First-principles data

## PbFCl-type ClFSr
B3LYP results
lattice parameter a: 4.181 Å
cell parameter along the c axis: 7.092 Å
expt.: a = 4.129 Å (PbFCl type)

## Rh₃Th₇ (No. 186)
r²SCAN+D4 results
total magnetic moment per atom: 0.00 μB per atom

## GaP
HSEsol results
highest vibrational frequency at Γ including longitudinal-transverse optical splitting: 408 cm⁻¹
ν_LO(Γ): 408 cm⁻¹
expt.: zone-centre LO phonon = 402 cm⁻¹ (300 K)

## rutile O₂Sn (No. 136)
DFT (PBEsol) results
speed of sound for longitudinal waves: 6.72 km s⁻¹
transverse sound velocity v_t: 3.59 km s⁻¹
Debye temperature θ_D: 505 K
expt.: longitudinal speed of sound = 6.91 km/s (polycrystal, ultrasonic), transverse speed of sound = 3.84 km/s (rutile), Debye temperature = 570 K

## C15 Co₂Zr (No. 227)
vdW-DF-cx results
lattice parameter a: 6.818 Å
expt.: a = 6.901 Å (MgCu2 (C15) type)

## tetragonal zircon BiO₄V
vdW-DF-cx results
G (polycrystalline average): 36.1 GPa
E_iso: 98.5 GPa
orientation-averaged Poisson's ratio: 0.363
elastic modulus C11: 201 GPa
elastic modulus C12: 43.3 GPa
elastic modulus C13: 86.9 GPa

## tetragonal NdO₄V
r2SCAN meta-GGA results
remark: the highest polar mode's
Γ-point TO mode frequency: 813 cm⁻¹

## thenardite-type Cd₂O₄Si
AM05 results
elastic modulus C33: 269 GPa
elastic modulus C44: 23.2 GPa
elastic modulus C66: 37.5 GPa

## chalcopyrite CuGaTe₂ (No. 122)
RPBE results
lattice parameter a: 6.174 Å
cell parameter along the c axis: 12.321 Å
expt.: a = 6.019, c = 11.931 Å (polycrystal, 99% dense, powder XRD)

## omeiite (OsAs2) (Pnnm)
HSE06 hybrid DFT results
theoretical VBM–CBM gap: 1.29 eV
expt.: optical gap = 0.9 eV (298 K, diffuse reflectance)

## In₂O₄Sr (No. 62)
vdW-DF2 results
theoretical VBM–CBM gap: 1.51 eV
expt.: band gap = 3.6 eV (tunnel structure)

## Ba₃MgO₉Ta₂ (No. 164)
PBE0 results
E_form: -3.15 eV per atom